DFT results

compound  symmetry  case  theory  remark  volume per atom [Å3/atom]  lab value
La$_{2}$Cu$_{2}$S$_{5}$  No. 84  -  BEEF-vdW  -  22.7  -
WMoSSe3  Pm  +0.8% uniaxial strain along [010]  GFN1-xTB (tight binding)  doubtful: it relaxed to a cell whose proportions differ from the given one's by over 8%  18.9  -
Zn$_{2}$HgS$_{2}$Te  No. 119  at 1.5 GPa  DFT (PBEsol)  -  23.4  -
ordered HgS$_{0.25}$Se$_{0.75}$  No. 12  -  DFT (PBEsol)  -  22.3  -
CuPtCo$_{2}$O$_{4}$  No. 13  at 4 GPa  DFT (r2SCAN)  -  9.9  -
AgSn$_{2}$Se$_{3}$  No. 71  +2% biaxial strain in the (001) plane  DFT (r2SCAN)  -  24.9  -
C$_{12}$H$_{14}$Cl$_{2}$N$_{2}$O$_{8}$  No. 2  -  r2SCAN+D3(BJ)  -  9.9  volume = 10.17 Å³/atom (120 K, diffraction)
ZrCoGe  No. 62  +1% uniaxial strain along [010]  PET-OMAD-S (machine-learned potential)  -  15.0  -
C$_{18}$H$_{8}$B$_{2}$N$_{4}$O$_{4}$  No. 2  at 1 GPa  r2SCAN+rVV10  -  10.2  C18H8B2N4O4 (P-1) at ambient pressure: volume = 11.64 Å³/atom (173 K, diffraction)
SnPtS$_{2}$Te$_{2}$  No. 44  -2% uniaxial strain along [010]  DFT (PBEsol)  -  25.4  -
Bi$_{2}$Ge$_{3}$O$_{9}$  No. 176  -1.2% biaxial strain in the (11-20) plane  PET-OMAD-S+D3(BJ) (machine-learned potential)  -  14.2  unstrained Bi2Ge3O9 (P63/m): volume = 14.86 Å³/atom (diffraction)
V₃WCN₂  No. 44  -1.2% (010) biaxial strain  DFT (r2SCAN)  -  9.8  -
NaBiS$_{2}$  No. 160  R3m order with 55% unlike pairs  PET-OMAD-S (machine-learned potential)  -  23.7  -
CI$_{2}$Se$_{4}$  No. 33  -  vdW-DF3-opt2  doubtful: it relaxed to a cell whose proportions differ from the given one's by over 8%  29.4  -
KSrHfNbO$_{6}$  No. 216  -  DFT (r2SCAN)  -  13.3  -
MgCdTe2  Cm  Cm order with 54% unlike pairs  DFT (r2SCAN)  -  34.5  -
CdGa$_{4}$O$_{7}$  No. 15  -  MACE-MPA-0 (machine-learned potential)  -  13.8  -
Pb$_{6}$STe$_{5}$  No. 12  -  GFN1-xTB (tight binding)  -  28.7  -
MgIn$_{2}$AlSn$_{2}$  No. 72  -  DFT (PBEsol)  -  24.6  -
Ag$_{5}$Al$_{4}$  No. 2  -  DFT (PBEsol)  -  16.1  -
MgCd$_{2}$S$_{2}$Se  No. 107  -  DFT (PBEsol)  -  20.0  -
MoFeIr$_{2}$  No. 123  -  r2SCAN+SOC  -  13.5  -
W$_{3}$VMn$_{8}$  No. 156  -  MACE-MPA-0 (machine-learned potential)  -  12.3  -
K2NiF4-type Ca$_{2}$SiO$_{4}$  -  at 4 GPa  PET-OMat-S+D3(BJ) (machine-learned potential)  -  10.4  Ca2SiO4 (P21/c) at ambient pressure: volume = 12.24 Å³/atom (diffraction)
scotlandite (PbSO$_{3}$)  -  -  DFT (PBEsol)  -  14.5  volume = 14.77 Å³/atom (diffraction)
ZrSe$_{3}$  No. 11  -  vdW-DF-C09  -  23.4  volume = 23.74 Å³/atom (diffraction)
bcc Sn  No. 229  -  DFT (r2SCAN)  -  26.8  Sn (I41/amd): volume = 27.05 Å³/atom (diffraction)
Ra$_{2}$SrAl$_{2}$As$_{4}$  No. 12  -  PET-MAD-S 1.6 (machine-learned potential)  -  30.0  -
Ag$_{3}$TaSSe$_{3}$  No. 160  -2% biaxial strain in the (11-20) plane  DFT (r2SCAN)  -  28.9  -
TaW3Se8  P-6m2  -2% uniaxial strain along [11-20]  rev-vdW-DF2  -  20.7  -
La$_{3}$Rh$_{2}$CdGa$_{2}$  No. 38  -  DFT (PBEsol)  -  23.2  -
MgReF$_{6}$  No. 148  at 10 GPa  CHGNet 0.3.0 (machine-learned potential)  -  11.3  -